crystal, symmetry, case, theory, remark, result, experimental value
tetragonal Mg2SnSiN4, I-4, -, vdW-DF2, -, "theoretical direct gap E_g,dir 2.146 eV", -
TaNb2WC4, R3m, -, DFT-PBEsol, without LO-TO splitting, highest optical phonon frequency at Γ 679 cm-1, -
gamma-Si3N4, Fd-3m, +3% biaxial strain in the (111) plane, PBEsol+D3(BJ), -, "theoretical direct gap E_g,dir 2.592 eV", "unstrained Si3N4 (cubic spinel, Fd-3m): band gap 4.8 eV (powder, soft X-ray absorption and emission spectroscopy)"
tetragonal TiMo4Ge3, I4/mmm, lattice fixed to that of TiRu4Ge3, DFT-PBEsol, -, DOS within ~0.2 eV of E_F 0.915 states/eV per atom; G_VRH 74.09 GPa; isotropic Young's modulus in the Voigt–Reuss–Hill (VRH) scheme 205.4 GPa; elastic modulus C11 469.0 GPa; elastic modulus C12 145.2 GPa; elastic modulus C13 286.5 GPa, -
monoclinic I2Br, C2, uniaxial strain ∥ [100]: +1%, SOGGA, doubtful, hole eff. mass (directional harmonic avg.) 0.973 m_e, -
trigonal CsMoSO6, P312, -, SCAN, -, net magnetic moment μ 0.11 Bohr magnetons per atom, -
MnRhCoAl, F-43m, -, DFT-r2SCAN, -, unit-cell parameter a 5.865 Å; density ρ 8.027 g/cc; mean NN distance 2.539 Å, -
trigonal Mg2Hg3ZnS6, P3m1, -, DFT-r2SCAN, -, hole eff. mass (directional harmonic avg.) 0.408 m_e, -